MnP-type PdSi (Pnma), In substituting for Pd, 1 in 16 by r2SCAN => lattice parameter a 5.603 Å, lattice constant b 3.494 Å, cell parameter along the c axis 6.174 Å, average distance from the dopant site to its 10 nearest neighbors 2.783 Å, ΔV/V (per-atom volumes) 2.382 %
L12 MnNi3, Mo incorporated on the Mn sublattice (MoMn), 1 in 8 by r2SCAN => lattice parameter a 3.556 Å, average distance from the dopant site to its 12 nearest neighbors 2.512 Å, ΔV/V (per-atom volumes) 0.688 %
Zr2Si (I4/mcm), Ir incorporated on the Zr sublattice (IrZr), 1 in 16 by r2SCAN => lattice parameter a 6.530 Å, cell parameter along the c axis 5.311 Å, average distance from the dopant site to its 15 nearest neighbors 3.153 Å, ΔV/V (per-atom volumes) -2.680 %
NaAgF2 (R-3m) by PBEsol => lattice parameter a 3.259 Å, cell parameter along the c axis 19.64 Å, D_calc 4.656 g cm⁻³, mean nearest-neighbour distance 2.088 Å, minimum distance between any two atoms 2.033 Å
ZnSiO3 (Ibam), Mn incorporated on the Si sublattice (MnSi), 1 in 8 by PBEsol => lattice parameter a 9.344 Å, lattice constant b 10.79 Å, cell parameter along the c axis 5.558 Å, average distance from the dopant site to its 4 nearest neighbors 1.760 Å, ΔV/V (per-atom volumes) 0.022 %
Fe2Zn2OTe3 (P2221) by PBEsol => lattice parameter a 5.314 Å, lattice constant b 11.92 Å, cell parameter along the c axis 5.330 Å
NbS2 (P-6m2) by r2SCAN+D3(BJ) => lattice parameter a 3.332 Å, cell parameter along the c axis 24.09 Å, D_calc 4.502 g cm⁻³, mean nearest-neighbour distance 2.472 Å, average interlayer spacing 6.023 Å; vs experimental value: NbS2 (P-6m2): a = 3.31 Å (film, 1 layer); NbS2 (phase not stated): density = 4.4 g/cm³
B20 NiSi (P213), Ge incorporated on the Si sublattice (GeSi), 1 in 16 by r2SCAN => lattice parameter a 4.478 Å, average distance from the dopant site to its 7 nearest neighbors 2.453 Å, ΔV/V (per-atom volumes) 0.918 %
W5Mo2C7 (P-6m2), Zr incorporated on the W sublattice (ZrW) (site 1 of 3), 6.67% Zr by r2SCAN => lattice parameter a 2.929 Å, cell parameter along the c axis 19.89 Å, average distance from the dopant site to its 6 nearest neighbors 2.293 Å, ΔV/V (per-atom volumes) 1.135 %
MnNi2Al4 (R-3m), Zn substituting for Ni, 1 in 8 by PBEsol => lattice parameter a 4.053 Å, cell parameter along the c axis 19.62 Å, average distance from the dopant site to its 11 nearest neighbors 2.630 Å, ΔV/V (per-atom volumes) 1.231 %
Ta2Au (Fmmm) by r2SCAN => lattice parameter a 3.658 Å, lattice constant b 4.290 Å, cell parameter along the c axis 13.42 Å, D_calc 17.62 g cm⁻³, mean nearest-neighbour distance 2.819 Å, minimum distance between any two atoms 2.819 Å
TiV2N (P4/nmm) by r2SCAN => lattice parameter a 3.023 Å, cell parameter along the c axis 10.18 Å
NiSi2 (Fm-3m), Mo incorporated on the Ni sublattice (MoNi), 1 in 16 by r2SCAN => lattice parameter a 5.408 Å, average distance from the dopant site to its 8 nearest neighbors 2.435 Å, ΔV/V (per-atom volumes) 1.601 %
V6PtNi (Pm-3), Li incorporated on the Ni sublattice (Li_{Ni}), 1 in 4 by r2SCAN => lattice parameter a 4.723 Å, average distance from the dopant site to its 12 nearest neighbors 2.654 Å, ΔV/V (per-atom volumes) 0.506 %
La3AgSnS7 (P63), Br incorporated on the S sublattice (BrS) (site 3 of 3), 1 in 28 by r2SCAN => lattice parameter a 10.43 Å, cell parameter along the c axis 6.185 Å, average distance from the dopant site to its nearest neighbor 2.687 Å, ΔV/V (per-atom volumes) 1.172 %
HoAgTe2 (P-421m) by PBEsol => lattice parameter a 6.964 Å, cell parameter along the c axis 4.673 Å, D_calc 7.737 g cm⁻³, mean nearest-neighbour distance 2.879 Å, minimum distance between any two atoms 2.848 Å; vs experimental value: HoAgTe2 (tetragonal, AgGdTe2 type): density = 7.6 g/cm³ (X-ray)
V5S8 (C2/m), P incorporated on the vanadium sublattice (P_{V}) (site 1 of 3), 20% P by r2SCAN (remark: doubtful) => lattice parameter a 11.54 Å, lattice constant b 6.912 Å, ΔV/V (per-atom volumes) 5.957 %
Ir3Pt2Pd (P-1) by r2SCAN => lattice parameter a 2.746 Å, lattice constant b 5.510 Å, cell parameter along the c axis 6.128 Å, D_calc 20.28 g cm⁻³, mean nearest-neighbour distance 2.698 Å, average distance d_avg from Pd to the 12 nearest atoms 2.759 Å
In3Al4P2As5 (P1), S incorporated on the P sublattice (SP) (site 2 of 2), 1 in 4 by r2SCAN => lattice parameter a 4.112 Å, lattice constant b 9.169 Å, cell parameter along the c axis 10.06 Å, average distance from the dopant site to its 4 nearest neighbors 2.581 Å, ΔV/V (per-atom volumes) 0.706 %
Hf2PdSi2 (P4/mbm), Ti incorporated on the Hf sublattice (TiHf), 1 in 12 by r2SCAN => lattice parameter a 6.387 Å, cell parameter along the c axis 3.984 Å, average distance from the dopant site to its 15 nearest neighbors 3.002 Å, ΔV/V (per-atom volumes) -0.771 %
low-temperature orthorhombic La2CuO4, Sn incorporated on the Cu sublattice (SnCu), 1 in 4 by r2SCAN => lattice parameter a 5.574 Å, lattice constant b 12.88 Å, cell parameter along the c axis 5.741 Å, average distance from the dopant site to its 4 nearest neighbors 2.025 Å, ΔV/V (per-atom volumes) 8.151 %
AlB3N4 (P-43m), Ga incorporated on the B sublattice (GaB), 1 in 12 by r2SCAN => lattice parameter a 3.878 Å, average distance from the dopant site to its 4 nearest neighbors 1.888 Å, ΔV/V (per-atom volumes) 4.344 %
IrCoZn6 (Pmm2) by r2SCAN => lattice parameter a 4.216 Å, lattice constant b 5.227 Å, cell parameter along the c axis 4.751 Å
NaAg2PS4 (I-42m) by r2SCAN => lattice parameter a 6.129 Å, cell parameter along the c axis 9.565 Å